Computed values

In the lab, GeSe (orthorhombic (GeS-type, Pnma)) shows an ionisation energy of 5.47 eV (photoemission).
Task: estimate the TPSS result for a sheet of GeSe [R-3m] (2 layers).
Answer: ionization energy 4.61 eV

Q: What does DFT-r2SCAN give for Sn4Ge4SeTe7 [#1]?
A: The theoretical widest gap near the Fermi level is 0.438 eV and the theoretical gap between filled and empty levels is 0.438 eV.

Q: What does DFT (LDA) give for a Sn dopant on a Se site (Sn_Se) (site 2 of 2) in 4Hb-TaSe2 (sublattice concentration 1/24) (remark: doubtful: it includes the strain energy of another functional's geometry)?
A: The substitution energy is 2.10 eV.

Task: estimate the DD-r²SCANH result for Ca8AuBi5 [I-4].
Answer: theoretical widest gap near the Fermi level 1.050 eV and theoretical gap between filled and empty levels 1.050 eV

Task: estimate the optPBE-vdW result for Ru2Cu3Al5 [#12] (remark: doubtful: it includes the strain energy of another functional's geometry).
Answer: formation energy -0.38 eV per atom

Task: estimate the DFT-r2SCAN result for neutral Au on the Zn site (Au_Zn) in Y2AuZn [#225] (32-atom supercell).
Answer: mean outward shift of the defect site's first shell of neighbours -0.017 Å and largest shift of a host atom 0.079 Å

Q: What does DFT-HSE06 give for LaY2Cu(110) surface [#123] (d_slab = 9.9 Å)?
A: The density of states within about 0.2 eV of the Fermi level is 0.751 states/eV per atom.

Task: estimate the PET-OMat-S (machine-learned potential) result for the neutral Zn vacancy (V_Zn) (site 1 of 3) in Au4Zn3In [#123] (32-atom supercell, referenced to the pure elements).
Answer: formation energy 0.36 eV

Q: What does DFT-PBEsol give for CuAg3Pb2Te6 [#1]?
A: The mean distance from Ag to its 4 nearest neighbours is 2.728 Å.

Measurements on PbSnS3 (Pnma) find a = 8.738, b = 3.792, c = 14.052 Å (diffraction, on the paper's own axes) and a density of 5.96 g/cm³ (orthorhombic).
Task: estimate the DFT-PBEsol result for PbSnS3 [Pnma].
Answer: lattice constant a 8.639 Å, lattice constant b 3.809 Å, lattice constant c 13.98 Å, density 6.094 g/cm³, mean distance to the nearest neighbour 2.582 Å and shortest distance between two atoms 2.489 Å

Q: What does DFT-r2SCAN give for a Sn dopant on a Zn site (Sn_Zn) in ZnGeO3 ilmenite (sublattice concentration 1/8)?
A: The substitution energy is 3.09 eV.

Task: estimate the r²SCAN+rVV10+SOC result for a Pb dopant on a Mo site (Pb_Mo) (8-fold site) in Mo5Ge3C [#193] (sublattice concentration 1/20).
Answer: density of states within about 0.4 eV of the Fermi level 0.687 states/eV per atom

Task: estimate the DFT-r2SCAN result for YCuSTe(010) surface [#14] (d_slab = 3.7 Å).
Answer: ionization energy 4.46 eV

Q: What does DFT-r2SCAN give for an Al dopant on a Si site (Al_Si) in zircon-type HfSiO4 (doped with 25% aluminum)?
A: The net spin moment of the cell is 1 μB and the largest spin moment on one atom is 0.131 μB.

Task: estimate the DFT (LDA) result for HgZn3S3Te(11-20) surface [#156] (d_slab = 8.0 Å).
Answer: electron affinity 4.27 eV

Q: What does PET-MAD-S 1.6 (machine-learned potential) give for Cu2In2Sb [#12]?
A: The formation energy is 0.09 eV per atom.

Q: What does MACE-MPA-0 (machine-learned potential) give for Y8FeGa2 [#12]?
A: The shear modulus (Hill average) is 15.72 GPa, the Young's modulus (Hill average) is 42.57 GPa, the Poisson's ratio (Hill average) is 0.354, the longitudinal speed of sound in a polycrystal is 3.652 km/s, the transverse speed of sound in a polycrystal is 1.736 km/s and the elastic Debye temperature is 195.7 K.

Task: estimate the DFT-HSE06 result for a Cl dopant on a S site (Cl_S) (next to 4 Ag and 2 Y) in CaYAgS3 [#12] (sublattice concentration 1/18).
Answer: theoretical widest gap near the Fermi level 1.710 eV and theoretical gap between filled and empty levels 0.000 eV

Task: estimate the HSEsol result for YTlSeTe(11-20) surface [#187] (d_slab = 10.5 Å).
Answer: electron affinity 2.67 eV

Task: estimate the N12 result for a neutral Cl vacancy in ZrCl2I2 [P2/c] (30-atom cell, from the pure elements) (remark: doubtful: it includes the strain energy of another functional's geometry).
Answer: formation energy 3.48 eV

Q: What does PET-OMat-S (machine-learned potential) give for Ti6Rh8NiPd [#139]?
A: The volume is 14.6 Å³ per atom.

Q: What does DFT-r2SCAN give for a Ti dopant on a vanadium site (Ti_V) in gurimite (Ba3V2O8) (sublattice concentration 1/4)?
A: The net spin moment of the cell is 1 μB and the largest spin moment on one atom is 0.323 μB.

Task: estimate the DFT-PBEsol result for SrCaGe [#129].
Answer: bulk modulus 33 GPa

Q: What does PET-OMat-S (machine-learned potential) give for Pd6AuIn8(10-11) surface [#148] (d_slab = 12.5 Å)?
A: The surface energy is 0.83 J/m².

Q: What does DFT-PBEsol give for a thin film exposing the (110) face of CaPdBi (thickness ≈ 7 Å, Y substituted for the outermost Ca)?
A: The work function is 4.08 eV.

Task: estimate the DFT-r2SCAN result for CrPdAs [#62].
Answer: magnetic moment 1.04 μB per atom

Task: estimate the DFT-r2SCAN result for a Fe dopant on a Hg site (Fe_Hg) in zinc-blende HgTe (sublattice concentration 1/16) (remark: doubtful: the moment doesn't fit the electron count, so bands are partly filled on this k-mesh).
Answer: net spin moment of the cell 4.252 μB and largest spin moment on one atom 3.404 μB

Q: What does optPBE-vdW give for a thin film exposing the (11-20) face of PdAuSnSb (thickness ≈ 8 Å, In substituted for the outermost Sn)?
A: The density of states within about 0.2 eV of the Fermi level is 0.503 states/eV per atom.

Task: estimate the BEEF-vdW result for an Ag dopant on a Zn site (Ag_Zn) (6-fold site) in ordered inverse spinel Zn2TiO4 (sublattice concentration 1/8) (remark: doubtful).
Answer: net spin moment of the cell 0.252 μB and largest spin moment on one atom 0.104 μB

Q: What does DFT-r2SCAN give for the (001) surface of YNiGa2 [Cmcm] (9.9 Å film)?
A: The mean distance to the nearest neighbour is 2.538 Å, the distance between the film's outermost nuclei is 8.946 Å and the shortest distance between two atoms is 2.408 Å.

Q: What does EAM (force field) give for Cu3Al4 [R3m]?
A: The lowest optical phonon at the zone centre (negative if imaginary) is 58.06 cm⁻¹.

Q: What does DFT-r2SCAN give for Cs2PoCl2Br4(101) surface [#139] (d_slab = 6.3 Å)?
A: The surface energy is 0.07 J/m².